Ga$_6$AlP$_6$As (space group No. 160), substitutional indium on the gallium site (InGa) (site 3 of 6), 1 out of 18 by DFT (PBEsol) => theoretical maximum gap around the Fermi energy 1.171 eV, theoretical highest occupied to lowest unoccupied eigenvalue gap 1.171 eV
wurtzite AlN (space group P63mc) by M06-SX => theoretical maximum gap around the Fermi energy 6.037 eV, theoretical highest occupied to lowest unoccupied eigenvalue gap 6.037 eV [experiment: band gap 6.3 eV (direct)]
KMgH9C2O10 (space group P-1), neutral H vacancy (site 4 of 5), 46-atom cell by HSE06 hybrid DFT => theoretical maximum gap around the Fermi energy 4.448 eV, theoretical highest occupied to lowest unoccupied eigenvalue gap 2.175 eV, total spin moment m$_s$ of the cell 1 μ_B, maximum site-projected spin moment 0.432 μ_B
Cs$_4$H$_3$Br (space group No. 47), neutral missing bromine atom (VBr), supercell of 32 atoms by HSE06 hybrid DFT => theoretical maximum gap around the Fermi energy 2.195 eV, theoretical highest occupied to lowest unoccupied eigenvalue gap 0.686 eV, total spin moment m$_s$ of the cell 1 μ_B, maximum site-projected spin moment 0.017 μ_B
RbSnCl$_3$ (space group No. 148), neutral tin on the chlorine site (SnCl), supercell of 30 atoms by HSE06 hybrid DFT => theoretical maximum gap around the Fermi energy 1.829 eV, theoretical highest occupied to lowest unoccupied eigenvalue gap 1.074 eV, total spin moment m$_s$ of the cell 1 μ_B, maximum site-projected spin moment 0.321 μ_B
La$_2$ScInO$_6$ (space group No. 14) by GW (G₀W₀@HSE06) => theoretical maximum gap around the Fermi energy 5.805 eV, theoretical highest occupied to lowest unoccupied eigenvalue gap 5.805 eV
Ba$_2$P$_7$Br (space group No. 11) by HLE17 => theoretical maximum gap around the Fermi energy 2.101 eV, theoretical highest occupied to lowest unoccupied eigenvalue gap 2.101 eV
Ba$_3$Ti$_2$PbO$_9$ (space group No. 38), neutral missing titanium atom (VTi), supercell of 30 atoms by HSE06 hybrid DFT (remark: doubtful: the run may have ended in a false, metastable or unconverged electronic or spin state) => theoretical maximum gap around the Fermi energy 0.632 eV, theoretical highest occupied to lowest unoccupied eigenvalue gap 0.000 eV, total spin moment m$_s$ of the cell 4 μ_B, maximum site-projected spin moment 0.827 μ_B
HgAl2Te4 (space group I-4), In substituting for Al (site 2 of 2), 1 in 10 by HSE06 hybrid DFT => theoretical maximum gap around the Fermi energy 1.954 eV, theoretical highest occupied to lowest unoccupied eigenvalue gap 1.954 eV
PtSSe, freestanding sheet by r2SCAN+D3(BJ) => theoretical maximum gap around the Fermi energy 1.669 eV, theoretical highest occupied to lowest unoccupied eigenvalue gap 1.669 eV
ZrS$_2$ (space group No. 186), substitutional yttrium on the zirconium site (YZr), 1 out of 8 by r2SCAN+D3(BJ) => theoretical maximum gap around the Fermi energy 1.115 eV, theoretical highest occupied to lowest unoccupied eigenvalue gap 0.000 eV [experiment: undoped ZrS2 (1T octahedral layered, P-3m1): band gap 1.68 eV]
OsTlCl$_6$ (space group No. 166), neutral missing thallium atom (VTl), supercell of 32 atoms by HSE06 hybrid DFT => theoretical maximum gap around the Fermi energy 1.259 eV, theoretical highest occupied to lowest unoccupied eigenvalue gap 0.043 eV, total spin moment m$_s$ of the cell 0.996 μ_B, maximum site-projected spin moment 1.872 μ_B
AgS$_2$ (space group No. 9), substitutional arsenic on the sulfur site (AsS) (site 4 of 4), 1 out of 24 by GAM => theoretical maximum gap around the Fermi energy 1.260 eV, theoretical highest occupied to lowest unoccupied eigenvalue gap 0.000 eV
ZnWO4 (space group P2/c) by DFT-LDA => theoretical maximum gap around the Fermi energy 2.825 eV, theoretical highest occupied to lowest unoccupied eigenvalue gap 2.825 eV
BaW$_2$O$_6$ (space group No. 12), substitutional niobium on the tungsten site (NbW), 1 out of 8 by HSE06 hybrid DFT (remark: doubtful) => theoretical maximum gap around the Fermi energy 2.133 eV
Mg3N2 (space group Ia-3), Se substituting for Mg, 1 in 24 by HSE06 hybrid DFT => theoretical maximum gap around the Fermi energy 1.746 eV, theoretical highest occupied to lowest unoccupied eigenvalue gap 1.746 eV [experiment: undoped Mg3N2 (anti-bixbyite, Ia-3): band gap 2.8 eV]
In5AlP5As (space group Pm), Ga substituting for In (site 1 of 5), 1 in 20 by AM05 => theoretical maximum gap around the Fermi energy 0.814 eV, theoretical highest occupied to lowest unoccupied eigenvalue gap 0.814 eV
orthorhombic CaGeO$_3$ perovskite, substitutional tellurium on the calcium site (TeCa), 1 out of 8 by TM => theoretical maximum gap around the Fermi energy 2.083 eV, theoretical highest occupied to lowest unoccupied eigenvalue gap 0.000 eV
SrSnGeO$_5$ (space group No. 15), substitutional silicon on the tin site (SiSn), 1 out of 4 by HSE06 hybrid DFT => theoretical maximum gap around the Fermi energy 4.285 eV, theoretical highest occupied to lowest unoccupied eigenvalue gap 4.285 eV
RbCaH$_2$F (space group No. 123) by HSE06 hybrid DFT => theoretical maximum gap around the Fermi energy 4.262 eV, theoretical highest occupied to lowest unoccupied eigenvalue gap 4.262 eV
BeO (space group No. 136), substitutional selenium on the beryllium site (SeBe), 1 out of 16 by DFT-LDA => theoretical maximum gap around the Fermi energy 1.715 eV, theoretical highest occupied to lowest unoccupied eigenvalue gap 1.715 eV [experiment: undoped BeO (P63mc): band gap 10.6 eV]
NaLiBe$_2$P$_2$ (space group No. 164) by HSE06 hybrid DFT => theoretical maximum gap around the Fermi energy 2.244 eV, theoretical highest occupied to lowest unoccupied eigenvalue gap 2.244 eV
AgZnPS$_4$ (space group No. 82), substitutional arsenic on the phosphorus site (AsP), 1 out of 5 by r2SCAN meta-GGA => theoretical maximum gap around the Fermi energy 2.063 eV, theoretical highest occupied to lowest unoccupied eigenvalue gap 2.063 eV [experiment: undoped AgZnPS4 (Pna21): band gap 2.76 eV (powder, optical gap)]
PbS2 (space group Pa-3), In substituting for Pb, 1 in 16 by HSE06 hybrid DFT => theoretical maximum gap around the Fermi energy 0.539 eV, theoretical highest occupied to lowest unoccupied eigenvalue gap 0.000 eV
YWN$_3$ (space group No. 161), neutral yttrium on the tungsten site (YW), supercell of 40 atoms by optB88-vdW => theoretical maximum gap around the Fermi energy 1.258 eV, theoretical highest occupied to lowest unoccupied eigenvalue gap 0.000 eV
hexagonal KLiSO$_4$, neutral missing lithium atom (VLi), supercell of 42 atoms by HSE06 hybrid DFT => theoretical maximum gap around the Fermi energy 7.023 eV, theoretical highest occupied to lowest unoccupied eigenvalue gap 0.000 eV, total spin moment m$_s$ of the cell 1 μ_B, maximum site-projected spin moment 0.124 μ_B
AgBGeO$_4$ (space group No. 82) by DD-r2SCANH => theoretical maximum gap around the Fermi energy 4.815 eV, theoretical highest occupied to lowest unoccupied eigenvalue gap 4.815 eV
inverse spinel MgIn$_2$O$_4$ (space group No. 74), substitutional cadmium on the indium site (CdIn) (6-fold site), 1 out of 8 by DD-RSH-CAM => theoretical maximum gap around the Fermi energy 1.613 eV, theoretical highest occupied to lowest unoccupied eigenvalue gap 1.596 eV, total spin moment m$_s$ of the cell 1 μ_B, maximum site-projected spin moment 0.361 μ_B
BaTl$_2$Cr$_2$O$_8$ (space group No. 166), neutral missing thallium atom (VTl), supercell of 26 atoms by DFT (PBEsol) => theoretical maximum gap around the Fermi energy 2.387 eV, theoretical highest occupied to lowest unoccupied eigenvalue gap 0.000 eV
CuCoNiO$_4$ (space group No. 74) by HSE06 hybrid DFT (remark: doubtful: a missing or small moment may come from starting with too little spin, or none) => theoretical maximum gap around the Fermi energy 0.707 eV, theoretical highest occupied to lowest unoccupied eigenvalue gap 0.707 eV
Li3MoO3F3 (space group R3) by HSE06 hybrid DFT => theoretical maximum gap around the Fermi energy 5.612 eV, theoretical highest occupied to lowest unoccupied eigenvalue gap 5.612 eV
stannite Cu$_2$CdSnSe$_4$ by TASK => theoretical maximum gap around the Fermi energy 0.964 eV, theoretical highest occupied to lowest unoccupied eigenvalue gap 0.275 eV [experiment: band gap 0.89 eV (tetragonal)]